First-principles data

With optB88-vdW, we obtain for orthorhombic Sn8STe7 (space group Pmmm, No. 47) a volume of 32.8 Å³/atom.
Calculations on hexagonal BaZrS3 (space group P63/mmc, No. 194) with PBE yield a volume of 25.9 Å³/atom.
Calculations on orthorhombic RbKAl2H8 (space group Cmmm, No. 65) with rVV10 yield a volume of 12.1 Å³/atom.
With PBEsol, we obtain for Al2PAs (space group R3m) (+1% biaxial strain in the (0001) plane) a volume of 22.0 Å³/atom.
Calculations on rhombohedral In2NP (space group R3m, No. 160) with WC yield a volume of 20.6 Å³/atom.
Calculations on orthorhombic In6P5As (space group Pmm2, No. 25) with LDA yield a volume of 25.3 Å³/atom.
Experiment gives unstrained Sn (Fd-3m) a volume of 34.19 Å³/atom (diffraction). Calculations on alpha-Sn (space group Fd-3m) (-0.75% biaxial strain in the (001) plane) with r2SCAN yield a volume of 35.1 Å³/atom.
In the lab, InAs (F-43m) shows a volume of 27.79 Å³/atom (diffraction). Calculations on ZB InAs with AM05 yield a volume of 28.9 Å³/atom.